6H-strontium manganite
functional: DFT (r2SCAN)
computed electronic band gap: 1.97 eV
expt.: SrMnO3 (4H hexagonal perovskite, P63/mmc): band gap = 2.5 eV (film, UV-Vis transmission)

In2Te (P-3m1)
functional: Eliashberg theory (on r2SCAN's linear response, with PBEsol's spin-orbit correction)
r2SCAN electronic specific heat coefficient γ, including any spin-orbit correction: 3.23 mJ/(mol K²)
anisotropic Eliashberg Tc with the r2SCAN functional (incl. SOC correction, if any): 1.0 K
electron-phonon coupling constant λ: 0.57
superconducting transition temperature from isotropic Eliashberg theory: 1.0 K
clean-limit London penetration depth (r2SCAN, with any spin-orbit correction): 56 nm
ξ0 (clean limit, r2SCAN + any SOC correction): 819 nm

BaSrMgWO6 (F-43m)
functional: the Bethe-Salpeter equation for an X-ray absorption spectrum (on r2SCAN's bands)
O K-edge XANES first-peak cross section (BSE): 1.79 Mb

Al3N5Sr3 (P-1)
functional: DFT (r2SCAN)
bulk modulus K: 113 GPa

Cu4Ni3 (I4/mmm)
functional: DFT (r2SCAN)
bulk modulus K: 187 GPa

InMoZr2 (P4/mmm)
functional: DFT (r2SCAN)
volume per atom: 20.5 A^3/atom

Fe6Ge6Sc (10-10) surface (P6/mmm)
functional: DFT (r2SCAN)
surface formation energy: 1.38 J m-2

Ge2LaPdRh (P4/nmm)
functional: DFT (r2SCAN)
enthalpy of formation: -0.93 eV atom⁻¹